Simulation summary

Q: What does DFT-HSE06 give for Ga3 Ge1 S3 (space group R-3m)?
A: The calculated lowest direct bandgap is 0.77 eV.

Q: What does r2SCAN+rVV10 give for Br1 Cl7 Cs4 Ge2 (space group Cm)?
A: The volume per atom is 35 Å³/atom.

Q: What does DFT-r2SCAN give for Li1 Mg1 Pd2 (space group Fm-3m)?
A: The r2SCAN electron-phonon resistivity at room temperature in the lowest-resistivity direction is 2.99 micro-ohm cm, the r2SCAN electrical resistivity anisotropy ratio (max/min) is 1, the phonon-limited electrical resistivity at 77 K from the Ziman formula is 0.51 micro-ohm cm, the phonon-limited (1/ρ)(dρ/dT) at room temperature from r2SCAN is 0.371 % per K, the electron transport lifetime τtr at room temperature (Drude model, r2SCAN) is 37.0 fs and the ħω_p (r²SCAN) is 6.64 eV.

Task: estimate the DFT-HSE06 result for Nb3 S6 Y1 (space group R32).
Answer: calculated energy band gap 1.0 eV

Task: estimate the DFT-r2SCAN result for Al2 O6 Si1 Sr1 (space group Cmcm) (temperature: 300).
Answer: Γ_4ph/Γ_total of heat-carrying phonons at room temperature (r2SCAN, BTE) 3 % and Λ at κ_cum/κL = 0.5 (r2SCAN phonon BTE, 300 K) 23.2 nm

Q: What does r2SCAN+U give for Ca2CoMoO6 (space group R3)?
A: The heat of formation is -2.5 eV per atom.

Task: estimate the the Bethe-Salpeter equation (on r2SCAN's bands) result for CHPO (space group Pmn2_1).
Answer: S1 exciton binding energy (BSE) 0.581 eV, splitting between the lowest singlet and the lowest bright exciton 22 meV, total oscillator strength of the lowest bright exciton 0.30 per nm³, oscillator strength of the first bright exciton along its strongest polarization direction 0.9 per nm³ and energy of the lowest singlet exciton relative to the lowest triplet 41.4 meV

Task: estimate the DFT-r2SCAN result for Li2Ba2MoO6 (space group R-3m).
Answer: ν_NQR(⁷Li) 0.287 MHz and lithium-7 quadrupolar coupling 0.573 MHz

Task: estimate the RPBE result for Cl2 I2 La3 O12 Y1 (space group P2_12_12) (compare: mixture).
Answer: GGA-RPBE atomic volume 16.76 Å³/atom and E_form (GGA-RPBE) -1.778 eV per atom

Q: What does r2SCAN+rVV10 give for Cl6 Cs1 Th1 Tl1 (space group F-43m)?
A: The volume per atom is 32 Å³/atom.

Q: What does DFT-HSE06 give for Bi2InPSe3 (space group P3m1)?
A: The calculated energy band gap is 1.2 eV.

Task: estimate the r2SCAN+rVV10 result for TiO2-II (space group Pbcn).
Answer: static relative permittivity 60
Experimentally, TiO2 (rutile, P42/mnm) has a static permittivity of 85 (microwave substrate).

Task: estimate the DFT-r2SCAN result for Ge2 Ni3 Y1 (space group P6/mmm).
Answer: rms electron velocity at the Fermi level 4.33 10⁵ m/s and plasma frequency anisotropy ωp,max/ωp,min 1.60

Q: What does r2SCAN+rVV10 give for Tl4Sn3Se5 (space group P-3m1)?
A: The heat of formation is -0.4 eV per atom.

Q: What does DFT-PBEsol give for Cs2 Li5 P2 (space group P-3m1)?
A: The heat of formation is -0.5 eV per atom.

Q: What does r2SCAN, averaged at 300 K give for Ag1 La1 O4 Ti1 (space group P4/nmm)?
A: The average hole effective mass is 1.52 mₑ.

Q: What does a Pourbaix diagram (r2SCAN, with tabulated energies of ions and oxides) give for half-Heusler MgPtSn (pH: 7)?
A: The thermodynamic driving force for aqueous decomposition at pH 7 and a potential of 1.23 V is 3.59 eV per atom, the fraction of non-O, non-H atoms dissolved or released as gas at pH 7 and 1.23 V is 33 % and the PBR based on oxygen-containing solid products (pH 7, 1.23 V) is 1.1.

Q: What does r2SCAN, on the structure from HSE06 give for Ba1 Pt1 Se1 (space group Cmcm)?
A: The optical relative permittivity at the r²SCAN level is 8.95.

Q: What does r2SCAN+rVV10 give for Ag1 I2 K1 (space group C2/c)?
A: The heat of formation is -0.9 eV per atom.

Q: What does DFT-r2SCAN give for Ge1 Sb1 Zr1 (space group Pnma) (species: O2)?
A: The −ΔE_rxn for O2 uptake is 9.28 eV per molecule and the gravimetric O2 uptake in the first step is 11.2 %.

Task: estimate the DFT-r2SCAN result for Re4 Tc1 (space group P6_3/mmc).
Answer: net magnetic moment μ 0.0 μ_B/atom

Q: What does time-dependent LDA give for Hf1 U2 (space group P6/mmm)?
A: The TDDFT principal electron energy-loss peak position is 15.8 eV.

Q: What does phonons alone in PBEsol, at 300 K give for Al1 Si2 Th1 (space group P-3m1)?
A: The electron mean free path at room temperature is 8.3 nm.

Task: estimate the DFT-r2SCAN result for Bi1 Ca1 Rh1 (space group F-43m).
Answer: heat of formation -0.5 eV per atom

Task: estimate the DFT-r2SCAN result for C4 N4 Pb1 Pt1 (space group P2/c).
Answer: electronic part of the relative permittivity (εel) 3.97

Q: What does DFT-r2SCAN give for B3 Dy2 Na3 O9 (space group Amm2) (remark: without LO-TO splitting)?
A: The ω_max(Γ) is 1342 cm-1.

Task: estimate the DFT-r2SCAN result for cubic spinel Zn2GeO4.
Answer: net magnetic moment μ 0.0 μ_B/atom

Q: What does r2SCAN+rVV10 give for Cd1 In2 Sn1 Te4 (space group I222)?
A: The net magnetic moment μ is 0.0 μ_B/atom.

Q: What does linear response in PBEsol give for B1 N1 Nb2 (space group Cmcm)?
A: The dimensionless e-ph coupling constant is 0.49.

Q: What does DFT-r2SCAN give for Li2PtH2 (space group I4/mmm)?
A: The heat of formation is -0.6 eV per atom.

Q: What does r2SCAN+rVV10 give for K1 Pd1 Rb1 Te2 (space group Imm2)?
A: The net magnetic moment μ is 0.0 μ_B/atom.

Task: estimate the DFT-r2SCAN result for Ca1 Cd2 O6 Te1 (space group P2_1/c).
Answer: density 6.37 g/cm3, decomposition energy (negative if stable) 3 meV/atom and E_coh per atom 4.10 eV per atom